Simulation summary

Formula & Symmetry & System & Theory & Remark & Result & expt. \\
\hline
α-Sr2V2O7 & P-1 & - & HSE06 & - & atomic volume 14.8 Å³ per atom & Sr2V2O7 (P41): volume 14.50 Å³/atom (diffraction) \\
cadmium germanium nitride & Pna21 & - & the Wannier-Mott model (on r2SCAN's masses and permittivity) & by the Wannier-Mott model & theoretical exciton binding energy included in the optical gap 0.04 eV & - \\
hexagonal antiperovskite Ba3SbN & P63/mmc & (21-30) slab & r2SCAN+rVV10 & perhaps lowered by a distortion & E_surf 0.67 J/m2 & - \\
L10 iron palladium & - & - & OFR2 & - & atomic volume 13.3 Å³ per atom & - \\